First-principles data

VCsBr3 [P63/mmc, no. 194], ferromagnetically ordered / PBE0 / largest spin moment on one atom: 2.659 μB; vs measured: VCsBr3 (P63/mmc): ordered moment = 1.87 μB (for V, neutron diffraction)
SnFeAs2O8 [C2/m, no. 12] / PBE+U / largest spin moment on one atom: 3.750 μB
R-phase FeBiO3 / PBE / largest spin moment on one atom: 3.483 μB; vs measured: ordered moment = 3.8 μB (for Fe, approximate)
Mn4CaSr2O8 [Cmmm, no. 65] / PBE+U / largest spin moment on one atom: 4.250 μB